DFT results

GFN1-xTB (tight binding) gives 4H-Ge (#194) (+1.5% biaxial strain in the (10-10) plane) a volume of 24.8 Å³/atom. Experiment gives unstrained Ge (Fd-3m) a volume of 22.64 Å³/atom (298 K, diffraction).

MACE-MPA-0 (machine-learned potential) gives ZrTaNb$_4$N$_6$ (#156) a volume of 11.1 Å³/atom.

DFT-PBEsol gives Ba$_2$TiSnO$_6$ (#123) (-1.5% biaxial strain in the (110) plane) a volume of 13.1 Å³/atom.

PBE+U gives Eu$_8$CoGa$_3$ (#186) a volume of 32.0 Å³/atom.

SCAN predicts that IrAuGe$_2$ (#31) has a volume of 16.4 Å³/atom.

DFT (LDA) predicts that TiTaNbN3 (Imm2) (+3.6% biaxial strain in the (010) plane) has a volume of 10.6 Å³/atom.

DFT-PBE predicts that anatase TiO2 (I41/amd) (+1% uniaxial strain along [110]) has a volume of 11.7 Å³/atom. As measured, unstrained TiO2 (I41/amd) has a volume of 12.01 Å³/atom (diffraction).

SevenNet-0 (machine-learned potential) gives La2Ni2In (P4/mbm) a volume of 22.7 Å³/atom.

DFT-PBEsol gives TiNb$_2$TaSi$_4$ (#25) (+1% uniaxial strain along [100]) a volume of 15.3 Å³/atom.

PET-OMAD-S+D3(BJ) (machine-learned potential) gives ordered Ga$_{0.5}$Al$_{0.5}$As$_{0.5}$Sb$_{0.5}$ (#160) a volume of 24.8 Å³/atom.

DFT-PBE predicts that NbAl (R-3m) has a volume of 17.4 Å³/atom.

GFN1-xTB (tight binding) gives Si5C3Ge2 (Imm2) (+1% uniaxial strain along [001]) (remark: doubtful: it relaxed to a cell whose proportions differ from the given one's by over 8%) a volume of 15.1 Å³/atom.

PET-OMat-S (machine-learned potential) predicts that ZnGa$_6$SiN$_8$ (#6) (at 12 GPa) has a volume of 10.8 Å³/atom.

DFT-PBE gives Nb2WVO8 (C2/m) (-0.8% biaxial strain in the (100) plane) (remark: not the ground state) a volume of 11.4 Å³/atom.

SevenNet-l3i5 (machine-learned potential) predicts that CaMnPb$_2$ (#119) (-1% biaxial strain in the (001) plane) has a volume of 26.7 Å³/atom.

GFN1-xTB (tight binding) gives Cu (Fm-3m) a volume of 14.0 Å³/atom. In the lab, Cu (Fm-3m) shows a volume of 11.79 Å³/atom (293 K, diffraction).